CoSn (Pm-3m), cell parameters taken from CoAl by GGA-PBEsol → elastic stiffness constant C44 182.9 GPa, Hill-averaged Poisson ratio 0.384, longitudinal sound velocity vl (polycrystalline) 7.067 km s⁻¹, isotropic aggregate VS 3.066 km s⁻¹, ΘD (elastic) 460.2 K
wurtz-stannite CZSiS, +0.75% axial strain in the [001] direction by HSE06 → a 7.332 Å, length of lattice vector b 6.459 Å, lattice constant c 6.198 Å, density 3.946 g cm⁻³, average nearest-neighbor distance 2.205 Å, shortest Zn nearest-neighbour distance 2.333 Å; vs expt.: Cu2ZnSiS4 (Pmn21): a = 7.437, b = 6.4, c = 6.139 Å (296 K, diffraction, on the paper's own axes); unstrained Cu2ZnSiS4 (orthorhombic wurtz-stannite, Pmn21): density = 3.97 g/cm³ (calculated from X-ray cell)
Nb2Se3 (P21/m), +1.5% shear strain between [001] and [010] by r²SCAN → DOS near EF (about ±0.2 eV) 0.461 states/eV per atom, elastic strain energy 0.669 meV per atom, τ_shear 0.691 GPa
InGa2 (I4/mmm) by HSE06 → DOS near EF (about ±0.2 eV) 0.370 states/eV per atom, Fermi velocity averaged over the Fermi surface 14.85 10⁵ m/s
CuNi2AuIn2 (Cmmm) by GGA-PBEsol → optical reflectivity at a wavelength of 589 nm 58.84 %, n(589 nm) 2.179, extinction coefficient at 589 nm 3.327, n(193 nm) 1.038, extinction coefficient at 193 nm 1.825
Heusler TiCo2Al, +3% axial strain in the [001] direction by GGA-PBEsol (remark: doubtful) → uniaxial stress σ (positive in tension) 4.779 GPa
CaLa2PbO6 (R-3) by TASK → median of the optical transition energies 9.503 eV
TiFe3Al2 (P4/mmm), -2.4% biaxial strain parallel to (001) by MN15-L (remark: doubtful) → DOS near EF (about ±0.2 eV) 0.926 states/eV per atom, spin polarization ratio near the Fermi energy -69.59 %, largest atomic spin magnetic moment 2.524 Bohr magnetons